Computed values

r²SCAN+rVV10 predicts that Nd4RhBr5 (space group C2/m) has an average volume per atom of 32 Å³ per atom.
r2SCAN meta-GGA gives NiPd₂Pt (space group P4/mmm, no. 123) a volume-specific absorption cross-section σ_abs/V of a small sphere in H₂O (400–700 nm) of 14 μm²/μm³ and a volume-specific absorption cross-section σ_abs/V of a small sphere in H₂O (700–1350 nm) of 2.7 μm²/μm³.
r2SCAN meta-GGA gives La2Pd4In3 (space group Cmce) an unscreened intraband plasma energy of 2.93 eV, a lowest of the three principal unscreened plasma energies of 2.66 eV, a position of the lowest plasmon resonance of 11.88 eV, a localized surface plasmon resonance quality factor −ε1/ε2 at 633 nm of 0.30, an αs (opaque sample) of 41 % and a T_lum (film thickness 10 nm) of 32 %.
r2SCAN meta-GGA gives K₃CeSc₂S₆ (space group C2/m, no. 12) a VB1–VB2 splitting in the spin channel of the VBM of 1.95 eV and a depth of the opposite-spin valence-band top below the VBM of 1.92 eV.
r2SCAN meta-GGA gives AcSnH (space group Cmcm, no. 63) an average volume per atom of 23 Å³ per atom.
r²SCAN+rVV10 gives YGeBi (space group Cmcm, no. 63) a DOS at EF with SOC of 0.32 per eV per atom.
HSE06 hybrid DFT gives TiTe2 (space group P63mc) a calculated band gap including spin-orbit coupling of 0.00 eV. Experiment gives TiTe2 (P-3m1) a band gap of 0 eV (metallic, no gap).
r²SCAN+rVV10 predicts that the 121Sb Mössbauer spectrum of Rb₂Ba₆Sb₅HO (space group I4/mcm, no. 140) has a mean isomer shift δ with respect to InSb of 0.71 mm/s.